formula	space group	system	theory	remark	result	observed
CdBe2S3	I-4m2	-	GGA-PBEsol	-	bulk modulus 83 GPa	-
PbHg2Sn3S6	P-31m, no. 162	-	HSE	-	formation energy -0.25 eV/atom	-
wurtzite BP	-	-	DFT-LDA	without LO-TO splitting	highest zone-center phonon frequency 817 cm-1	BP (zinc blende, F-43m): highest zone-centre phonon 794 cm⁻¹ (300 K, Raman scattering)
InHgTlCl6	P312, no. 149	-	GGA-PBEsol	-	mean electron effective mass 0.64 m_e	-
MoSrO4	I41/amd, no. 141	-	r²SCAN	-	theoretical band gap 4.35 eV	-
ZnCdSi2Sb4	I-4, no. 82	-	r²SCAN	-	formation energy 0.00 eV/atom	-
LuYO4	C2/m, no. 12	-	GGA-PBEsol	-	bulk modulus 163 GPa	-
Al6AsN5	P31m	-	LAK	doubtful: it includes the strain energy of another functional's geometry	energy of mixing from AlN and AlAs in the P63mc structure 202.9 meV/atom	-
Hf3PbC	Cmcm	-	r²SCAN	-	density 13.36 g/cm³; mean distance to the nearest neighbour 2.423 Å; lattice constant a 3.394 Å; lattice constant b 12.30 Å; lattice constant c 8.985 Å; mean distance from the Pb site to its 8 nearest neighbours 3.047 Å	-
Ti3HfN4Br4	Pm, no. 6	-	DFT-LDA	-	hole mass (harmonic mean over directions) 1.182 m_e	-
InScY2N4	P4/mmm, no. 123	biaxially strained by +3% in the (001) plane, cell otherwise fixed	GGA-PBEsol	without LO-TO splitting	highest zone-center phonon frequency 480 cm-1	-
cubic AlN	F-43m, no. 216	[001]–[110] shear strain: +3.6%	HSE	-	theoretical smallest direct gap 5.395 eV; energy relative to the unstrained cell 8.175 meV/atom; shear stress 6.996 GPa	AlN (F-43m): smallest direct gap 5.93 eV (film, spectroscopic ellipsometry)
Al4PAsSb2	R3m, no. 160	[1-100]–[11-20] shear strain: +3.6%	HSE	-	theoretical band gap 0.95 eV	-
ScZrSi2As2	P4mm	-	HSE	-	density of states within about 0.4 eV of the Fermi level 0.402 states/eV per atom	-
Mg2SrH6	P4/mmm, no. 123	-	HSE	-	elastic Debye temperature 498.3 K	-
TiZrS3Se	Cm, no. 8	-	r2SCAN+D3(BJ)	-	volume 21.7 Å³/atom	-